DFT results

We ran revPBE on AlAg₂Sc (Fm3̄m) and found that its DOS within ~0.2 eV of EF is 0.406 states/eV per atom and its average band velocity magnitude at EF is 5.991 10⁵ m/s. When δ2-MoN (biaxial ε∥ = -1.5%, (112̄0) plane) is calculated with DFT-LDA, the DOS within ~0.2 eV of EF is 0.458 states/eV per atom and the average band velocity magnitude at EF is 6.987 10⁵ m/s. When Co (Fm3̄m) (biaxial ε∥ = -2.4%, (001) plane) is calculated with DFT (PBEsol), the DOS within ~0.2 eV of EF is 1.143 states/eV per atom, the average band velocity magnitude at EF is 3.685 10⁵ m/s, the electron spin polarization in an energy window around EF is -72.31 %, the largest local magnetic moment (spin contribution) is 1.594 μ_B, the strain energy Es is 11.29 meV atom⁻¹ and the mean in-plane stress (negative in compression) is -7.684 GPa. Experiment gives Co (cubic close-packed (fcc), nanocrystalline, Fm-3m) an ordered moment of 1.8 μB (film, 21.6 nm, for Co, 300 K, SQUID magnetometry). When PtNi (R3̄m) is calculated with DFT (PBEsol), the DOS within ~0.2 eV of EF is 1.493 states/eV per atom, the average band velocity magnitude at EF is 3.270 10⁵ m/s, the electron spin polarization in an energy window around EF is -63.23 % and the largest local magnetic moment (spin contribution) is 0.755 μ_B. Experiment gives Ni0.5Pt0.5 (alloy, Fm-3m) an ordered moment of 0.28 μB (for Ni, magnetic diffuse neutron scattering).